First-principles data

Within r²SCAN, LaVBN in No. 129 is found to have a near-Fermi-level density of states (DOS, window half-width ≈ 0.2 eV) of 0.437 states/eV per atom, a spin polarisation near the Fermi level of -27.70 % and a largest local magnetic moment (spin contribution) of 0.792 μB.
Within GGA-PBEsol, TaPt2Ga in No. 225 is found to have a lowest zone-center optical phonon frequency (negative if imaginary) of 32.15 cm^-1.
beta′-MgAg ((110) biaxial strain, ε = +2.4%) was studied in r²SCAN, where its volume per atom equals 19 Å³ per atom. In the lab, unstrained MgAg (Pm-3m) shows a volume of 18.00 Å³/atom (diffraction).
Within GGA-PBEsol, VZr2CN2 in No. 156 is found to have a volume per atom of 11 Å³ per atom.
AgSn in P-3m1 (on the lattice of AgAl) was studied in GGA-PBEsol, where its calculated electronic band gap equals 0.0 eV.
Mo3Ag in No. 223 was studied in r²SCAN, where its lowest zone-center optical phonon frequency (negative if imaginary) equals 101.1 cm^-1.
zinc-blende AlAs ((111) biaxial strain, ε = -0.8%) was studied in PBE+D3, where its conduction-band effective mass equals 0.32 mₑ. Experiment gives unstrained AlAs (F-43m) an electron mass of 0.35 m_e (density-of-states, approximate).
Within r²SCAN, KTaO3 in No. 221 ((001) biaxial strain, ε = -1.2%) is found to have a volume per atom of 13 Å³ per atom. When unstrained KTaO3 (Pm-3m) is measured, the volume is 12.69 Å³/atom (298 K, diffraction).